Calculated properties

Hf1 N1 Zr3 in Pmn2<sub>1</sub>, orthorhombic by r2SCAN => shear modulus 64.2 GPa, Young's modulus 165 GPa, Poisson ratio 0.28, density 8.06 g/cm³, hydrostatic bulk modulus 125 GPa, universal anisotropy index 0.34
Ca1 Ga2 Sn1 in P4/mmm, tetragonal by r2SCAN => shear modulus 20.5 GPa, Young's modulus 54.1 GPa, Poisson ratio 0.32, density 5.58 g/cm³, hydrostatic bulk modulus 49.7 GPa, universal anisotropy index 0.20
C<sub>28</sub>H<sub>18</sub>Eu<sub>2</sub>N<sub>4</sub>O<sub>16</sub>S<sub>2</sub> in P-1, triclinic by r²SCAN+rVV10 => shear modulus 12.3 GPa, Young's modulus 32.2 GPa, Poisson ratio 0.31, density 2.46 g/cm³, hydrostatic bulk modulus 22.8 GPa, universal anisotropy index 4.9
N1 Pt1 Sr1 in P4<sub>2</sub>/mmc, tetragonal by r2SCAN => shear modulus 48.9 GPa, Young's modulus 128 GPa, Poisson ratio 0.30, density 8.74 g/cm³, hydrostatic bulk modulus 97.8 GPa, universal anisotropy index 2.0
Mg2NiPt in I4/mmm by r2SCAN => shear modulus 53.5 GPa, Young's modulus 139 GPa, Poisson ratio 0.30, density 8.59 g/cm³, hydrostatic bulk modulus 118 GPa, universal anisotropy index 2.2
CoAu5 in P4/mmm by r2SCAN => shear modulus 23.7 GPa, Young's modulus 67.6 GPa, Poisson ratio 0.43, density 17.4 g/cm³, hydrostatic bulk modulus 151 GPa, universal anisotropy index 1.0
Ca6 O1 Sn2 in Fm-3m, cubic by r2SCAN => shear modulus 39.2 GPa, Young's modulus 90.6 GPa, Poisson ratio 0.16, density 3.45 g/cm³, hydrostatic bulk modulus 43.8 GPa, universal anisotropy index 0.09
Au1 Ca2 P3 Zn2 in P6<sub>3</sub>/mmc, hexagonal by r2SCAN => shear modulus 41.7 GPa, Young's modulus 106 GPa, Poisson ratio 0.27, density 5.22 g/cm³, hydrostatic bulk modulus 74.2 GPa, universal anisotropy index 0.18
Mn1 Pd6 Zn5 in Cmmm, orthorhombic by r2SCAN => shear modulus 59.8 GPa, Young's modulus 159 GPa, Poisson ratio 0.33, density 10 g/cm³, hydrostatic bulk modulus 156 GPa, universal anisotropy index 1.2
Ba3Cr2WO9 in P63/mmc by r²SCAN+U => shear modulus 86.7 GPa, Young's modulus 216 GPa, Poisson ratio 0.24, density 7.07 g/cm³, hydrostatic bulk modulus 140 GPa, universal anisotropy index 0.04
B1 Ge3 Ta5 in P6<sub>3</sub>/mcm, hexagonal by r2SCAN => shear modulus 123 GPa, Young's modulus 311 GPa, Poisson ratio 0.26, density 13.8 g/cm³, hydrostatic bulk modulus 218 GPa, universal anisotropy index 0.02
Pd3 Te1 in Fm-3m, cubic by r2SCAN => shear modulus 20.1 GPa, Young's modulus 57.7 GPa, Poisson ratio 0.43, density 11 g/cm³, hydrostatic bulk modulus 146 GPa, universal anisotropy index 21
Sr2MgAg4Sn3 in P-4m2 by r2SCAN => shear modulus 18.9 GPa, Young's modulus 50.8 GPa, Poisson ratio 0.35, density 6.52 g/cm³, hydrostatic bulk modulus 54.8 GPa, universal anisotropy index 0.53
Al4 Ir1 La2 Pt3 in P-4m2, tetragonal by r2SCAN => shear modulus 38.1 GPa, Young's modulus 104 GPa, Poisson ratio 0.37, density 10 g/cm³, hydrostatic bulk modulus 130 GPa, universal anisotropy index 0.43
Cr1 F8 Mn2 Sr1 in Cmmm, orthorhombic by r²SCAN+U => shear modulus 20.6 GPa, Young's modulus 56.6 GPa, Poisson ratio 0.37, density 3.78 g/cm³, hydrostatic bulk modulus 71.1 GPa, universal anisotropy index 7.1
Sr2Nb2O7 in Cmcm by r2SCAN => shear modulus 68.6 GPa, Young's modulus 175 GPa, Poisson ratio 0.28, density 5.10 g/cm³, hydrostatic bulk modulus 124 GPa, universal anisotropy index 1.0 [experiment: Sr2Nb2O7 (Cmc21): density 5.206 g/cm³ (from XRD lattice parameters)]
Au2 Ba1 S4 Si1 in I222, orthorhombic by r²SCAN+rVV10 => shear modulus 12.6 GPa, Young's modulus 34.0 GPa, Poisson ratio 0.35, density 5.95 g/cm³, hydrostatic bulk modulus 36.7 GPa, universal anisotropy index 2.2
Y2Fe17C3 in R-3m by r2SCAN => shear modulus 81.7 GPa, Young's modulus 208 GPa, Poisson ratio 0.27, density 7.03 g/cm³, hydrostatic bulk modulus 153 GPa, universal anisotropy index 0.05
Cr4 Ni1 O8 Zn1 in Cm, monoclinic by r²SCAN+U => shear modulus 56.4 GPa, Young's modulus 154 GPa, Poisson ratio 0.37, density 5.28 g/cm³, hydrostatic bulk modulus 197 GPa, universal anisotropy index 1.8
SrZrPt2Zn2 in P-3m1 by r2SCAN => shear modulus 25.2 GPa, Young's modulus 68.8 GPa, Poisson ratio 0.37, density 9.35 g/cm³, hydrostatic bulk modulus 81.5 GPa, universal anisotropy index 0.62
Sb3 Y2 Zr1 in I4/mmm, tetragonal by r²SCAN+rVV10 => shear modulus 45.0 GPa, Young's modulus 113 GPa, Poisson ratio 0.25, density 6.35 g/cm³, hydrostatic bulk modulus 75.9 GPa, universal anisotropy index 1.5
Sr10Al4Si6O in Immm by r2SCAN => shear modulus 32.1 GPa, Young's modulus 77.4 GPa, Poisson ratio 0.21, density 3.26 g/cm³, hydrostatic bulk modulus 43.9 GPa, universal anisotropy index 0.07
Co5 Fe1 Ge3 in P6<sub>3</sub>/mcm, hexagonal by r2SCAN => shear modulus 57.9 GPa, Young's modulus 157 GPa, Poisson ratio 0.36, density 9.01 g/cm³, hydrostatic bulk modulus 188 GPa, universal anisotropy index 1.3
Pb2 S5 Sb2 in Pnma, orthorhombic by r²SCAN+rVV10 => shear modulus 15.9 GPa, Young's modulus 41.4 GPa, Poisson ratio 0.31, density 6.02 g/cm³, hydrostatic bulk modulus 33.6 GPa, universal anisotropy index 0.53 [experiment: Pb2 S5 Sb2 (phase not stated): density 5.62 g/cm³]
C<sub>14</sub>H<sub>18</sub>N<sub>12</sub>NiO<sub>8</sub> in P-1, triclinic by r²SCAN+rVV10 => shear modulus 7.0 GPa, Young's modulus 18.2 GPa, Poisson ratio 0.31, density 1.78 g/cm³, hydrostatic bulk modulus 13.4 GPa, universal anisotropy index 6.6
Au1 Ni2 Pt1 Sc4 in R-3m, rhombohedral by r2SCAN => shear modulus 44.1 GPa, Young's modulus 118 GPa, Poisson ratio 0.34, density 8.33 g/cm³, hydrostatic bulk modulus 122 GPa, universal anisotropy index 0.00
wurtzite HgSe in P63mc by r²SCAN+rVV10 => shear modulus 12.2 GPa, Young's modulus 34.0 GPa, Poisson ratio 0.39, density 8.00 g/cm³, hydrostatic bulk modulus 53.0 GPa, universal anisotropy index 0.37 [experiment: HgSe (F-43m): shear modulus 14.8 GPa (isotropic average of measured elastic constants), Poisson's ratio 0.361 (isotropic average of measured elastic constants); HgSe (sphalerite, F-43m): density 8.25 g/cm³; HgSe (zincblende, F-43m): bulk modulus 51.7 GPa]
C<sub>11</sub>H<sub>11</sub>NO<sub>5</sub>Zn in P-1, triclinic by r²SCAN+rVV10 => shear modulus 7.9 GPa, Young's modulus 20.6 GPa, Poisson ratio 0.30, density 1.76 g/cm³, hydrostatic bulk modulus 12.5 GPa, universal anisotropy index 19
Cu4AuGa in Pmmn by r2SCAN => shear modulus 39.9 GPa, Young's modulus 110 GPa, Poisson ratio 0.38, density 11.1 g/cm³, hydrostatic bulk modulus 152 GPa, universal anisotropy index 2.1
In2 Mg1 Sc5 in Amm2, orthorhombic by r2SCAN => shear modulus 35.3 GPa, Young's modulus 89.6 GPa, Poisson ratio 0.27, density 4.34 g/cm³, hydrostatic bulk modulus 64.4 GPa, universal anisotropy index 0.38
C12H25Cl3CuN4 in R3 by r²SCAN+rVV10 => shear modulus 9.9 GPa, Young's modulus 25.7 GPa, Poisson ratio 0.29, density 1.72 g/cm³, hydrostatic bulk modulus 19.2 GPa, universal anisotropy index 2.8
Dy2Cu2In in P4/mbm by r2SCAN => shear modulus 33.6 GPa, Young's modulus 88.4 GPa, Poisson ratio 0.31, density 9.08 g/cm³, hydrostatic bulk modulus 79.7 GPa, universal anisotropy index 0.33